Computed values

Formula	Symmetry	System	Theory	Remark	Result	lab value
Ta3Nb5N8	P-6m2	P-6m2 site ordering, fraction of unlike pairs = 19%	MACE-MPA-0 (machine-learned potential)	-	incompressibility 405 GPa	-
La2AuZnSi2	P-6m2	-	vdW-DF-cx	-	DOS within ~0.2 eV of EF 0.870 states/eV per atom	-
InBiSe2	Cm	-	DFT-HSE06	doubtful: it includes the strain energy of another functional's geometry	heat of formation -0.4 eV/atom	-
WAs2	C2/m	-	DFT-r2SCAN	-	DOS within ~0.2 eV of EF 0.360 states/eV per atom	-
BaTa4S6	P4/mmm	-	DFT-PBEsol	-	DOS within ~0.4 eV of EF 0.315 states/eV per atom; VRH shear modulus G 70.43 GPa; Young's modulus (Voigt–Reuss–Hill average) 175.5 GPa; elastic tensor component C11 302.6 GPa; elastic tensor component C12 45.52 GPa; elastic tensor component C13 54.05 GPa	-
pyrochlore Sc2Si2O7	Fd-3m	+2.25% shear strain between [001] and [110]	SCAN	doubtful	electron effective mass m* 1.92 m0	-
CsCl-type CsBr	Pm-3m	-	G0W0+BSE	-	Eb (lowest direct exciton) 0.720 eV; energy of the lowest optically active exciton 6.465 eV; n at 589 nm including e–h interaction 1.738	refractive index = 1.6984 (at 589.3 nm)
Zn2SbTi3O8	R-3m	-	DFT-r2SCAN	-	theoretical bandgap 0.0 eV	-